Calculated properties

[GGA-PBE] monoclinic Bi4CsTe6 in C2/m, #12: cell volume per atom = 39 A^3/atom; vs measured: volume = 36.49 Å³/atom (293 K, diffraction)
[r²SCANh] monoclinic SnCs2P2Se6 in P21/c, #14: cell volume per atom = 35 A^3/atom; vs measured: volume = 32.97 Å³/atom (293 K, diffraction)
[GGA-PBE] willemite (Zn2SiO4): cell volume per atom = 13 A^3/atom; vs measured: volume = 12.52 Å³/atom (diffraction)
[optB86b-vdW] orthorhombic PdI2O6 in Pbca, #61: cell volume per atom = 14 A^3/atom; vs measured: volume = 14.76 Å³/atom (293 K, diffraction)
[BEEF-vdW] monoclinic Sb2O5 in C2/c, #15: cell volume per atom = 12 A^3/atom; vs measured: volume = 11.37 Å³/atom (diffraction)
[GGA-PBE] Hf5Sn3 in P63/mcm: cell volume per atom = 22 A^3/atom; vs measured: volume = 22.19 Å³/atom (diffraction)
[SCAN] demicheleite-(Br) (BiSBr) in Pnma: cell volume per atom = 28 A^3/atom; vs measured: volume = 26.00 Å³/atom (diffraction)
[B3LYP] 6H-B phase of NiBa3Sb2O9: cell volume per atom = 14 A^3/atom; vs measured: volume = 14.15 Å³/atom (diffraction)
[r²SCAN] Na2In2GeSe6 in Cc: cell volume per atom = 29 A^3/atom; vs measured: volume = 28.33 Å³/atom (293 K, diffraction)
[HSE06+D3] alpha-CaF2: cell volume per atom = 13 A^3/atom; vs measured: volume = 13.58 Å³/atom (diffraction)
[GGA-PBE] L21 GaMnNi2: cell volume per atom = 12 A^3/atom
[RPBE] diamond cubic Si in Fd-3m: cell volume per atom = 21 A^3/atom; vs measured: volume = 20.02 Å³/atom (298 K, diffraction)
[PBE+D3] cubic PdErSb in F-43m, #216: cell volume per atom = 23 A^3/atom
[PBE+D3] cubic Sn3Ce in Pm-3m, #221: cell volume per atom = 25 A^3/atom; vs measured: volume = 26.14 Å³/atom (diffraction)
[RPBE] zircon-type YAsO4: cell volume per atom = 14 A^3/atom; vs measured: volume = 12.40 Å³/atom (diffraction)
[vdW-DF3-opt2] Cr2GeC MAX phase: cell volume per atom = 11 A^3/atom